r2SCAN+D4 predicts that a neutral F vacancy (site 3 of 3) in CuZnF5 (C2/c) (28-atom cell) (remark: not the ground state) has a net μ_spin per cell of 7 μB and a largest on-site spin moment of 1.183 μB.
DFT-PBEsol gives the (100) surface of CaYSe2F (P4/nmm) (5.9 Å film) (remark: doubtful: the cell's symmetry or starting geometry may have kept it from a lower structure) an electron affinity (EA) of 4.8 eV.
PET-OMat-S (machine-learned potential) predicts that Br substituting for S (3-fold site) in Ag2Cr2SiS6 (C2/m) (1 in 18) (remark: not the ground state) has a ΔE_sub of -0.2 eV.
Stillinger-Weber (force field) predicts that zinc blende cadmium sulfide (F-43m) has a mean atomic volume of 25 Å³/atom. Experiment gives it a volume of 24.81 Å³/atom (diffraction).
hybrid DFT (HSE06) predicts that a neutral nickel antisite on the iridium site in HfIrRhNi (Pmmm) (32-site supercell, all Δμ = 0 relative to the elemental phases) (remark: doubtful: it includes the strain energy of another functional's geometry) has an E_f of 0.5 eV.
DFT (r2SCAN) gives a (0 0 1)-oriented surface of cadmium selenide (P42/mnm) (10.8 Å thin film) a VBM depth below vacuum of 5.9 eV. Experimentally, CdSe (phase not stated) has an ionisation energy of 6.62 eV (photothreshold).
DFT (r2SCAN) predicts that FeAl3Si2 (Pbcn) has a unit-cell parameter a of 6.026 angstrom, a unit-cell edge length b of 6.028 angstrom and a c of 9.394 angstrom.
DFT (r2SCAN) predicts that a neutral copper monovacancy (9-fold site) in La3Cu3Al (P21/m) (28 atoms per supercell) has a max. displacement of host atoms of 0.392 angstrom.